Computed values

compound & symmetry & method & result & expt. \\
\hline
DyHI$_2$ & R3m & r2SCAN+rVV10 & conduction-band density-of-states effective mass 3.8 m0; CB effective density of states at 300 K 1.9e+20 cm^-3; energy separation to the next conduction band 0.59 eV; hole effective mass m$_h$* 1.1 m0; m*$_{DOS}$,h 1.8 m0; effective density of states for holes at T = 300 K 6e+19 cm^-3 & - \\
R-phase nitinol & P$\bar{3}$ & DFT (r2SCAN) & antiferromagnetic ordering temperature 94 K; T$_{MF}$ 137 K; Weiss temperature 114 K; spin-wave bandwidth 181 meV; maximum magnon velocity 14 km/s; smallest spin wave velocity 7.9 km/s & - \\
WRh$_6$Sn & P4/mmm & DFT (r2SCAN) & C$_{11}$ 403 GPa; C$_{12}$ 190 GPa; C$_{13}$ 185 GPa; C$_{33}$ 373 GPa; C$_{44}$ 144 GPa; C$_{66}$ 180 GPa & - \\
Sc$_2$Zr$_4$Al$_3$N$_3$ & C2/c & DFT (r2SCAN) & d$_{NN}$(Sc–N) 2.23 angstrom; d$_{NN}$(Zr–N) 2.24 angstrom; d$_{NN}$(Zr–Al) 2.99 angstrom & - \\
Y$_6$Pd$_5$Ga & Cmmm & DFT (r2SCAN) & absorption cross section per unit volume of a small sphere in water from 400 to 700 nm 30 μm²/μm³; absorption cross section per unit volume of a small sphere in water from 700 to 1350 nm 7.3 μm²/μm³ & - \\
Sr$_2$Ir$_3$Sb$_4$ & Fmmm & DFT (r2SCAN) & electronic density of states N(E$_F$) with SO coupling 0.59 per eV per atom & - \\
Y$_4$AlSiO$_8$N & P2$_1$/c & DFT (r2SCAN) & atomic volume 13.5 Å³/atom & volume 13.43 Å³/atom (300 K, diffraction) \\
Tl$_2$LaPuS$_4$ & P2/m & r2SCAN+rVV10 & average QTAIM atomic volume of Tl 30.9 Å3; average QTAIM atomic volume of La 21.1 Å3; average QTAIM atomic volume of Pu 20.8 Å3; average QTAIM atomic volume of S 29.9 Å3 & - \\